Formula; Space group; System; lab value; Theory; Remark; Result
PtPd3Mn4; I4/mmm, #139; uniaxially strained by -3.6% along [100], zero transverse strain; -; r2SCAN meta-GGA; -; net magnetization 0.0 μ_B/atom
Ni2AgSn2; P3m1, #156; -; -; BLYP; -; ΔEf 0.0 eV per atom
MgZn4SeTe4; Imm2, #44; uniaxial [001] strain of +2.4%; -; MACE-MPA-0 (machine-learned potential); -; "strain energy 1.698 meV/atom; uniaxial stress (+ tensile, − compressive) 0.798 GPa"
Ag2CdGeSe2Te2; C2, #5; -; -; r2SCAN meta-GGA; -; atomic volume 29 Å^3/atom
LiNbO3-type lithium metatantalate; -; (0001) biaxial strain, ε = +3%; -; PET-OMat-S+D3(BJ) (machine-learned potential); -; "strain energy 12.92 meV/atom; average in-plane normal stress (+ tensile, − compressive) 6.190 GPa"
Be4ZnSe5; I-4m2; -; -; r²SCAN0; -; calculated VBM–CBM gap 4.4 eV
CsBrF6; R-3m; +1.5% biaxial strain in the (11-20) plane; unstrained CsBrF6 (R-3): highest zone-centre phonon 562 cm⁻¹ (powder, Raman); r2SCAN meta-GGA; without LO-TO splitting; highest phonon wavenumber at q = 0 (without LO–TO splitting) 558 cm-1
Sc4SnO8; C2/m, #12; -; -; DFT (PBEsol); -; "transverse acoustic velocity vT in polycrystalline form 3.247 km s⁻¹; Debye temperature from elastic wave velocities 456.2 K"